Calculated properties

Calculations on wurtzite-stannite copper cadmium germanium sulfide (on the r2SCAN structure) with G₀W₀@r2SCAN yield a calculated minimum direct band gap of 1.63 eV. Experiment gives it a band gap of 2.05 eV (orthorhombic wurtzite-like, quoted from earlier experiment). Calculations on Au5RhSc6 [Cmmm, orthorhombic] with r2SCAN yield a C66 of 26.8 GPa. Calculations on Co6LiGe6 [P6/mmm, hexagonal] with r2SCAN yield a density of states at the Fermi level of 0.36 per eV per atom. With r2SCAN+rVV10 with HSE06 band edges, we obtain for Gd on Ge's site in α-GeTe [R3m] (in the growth that favours it most) a ΔHf (EF = E_VBM + Eg/2) of 1.23 eV.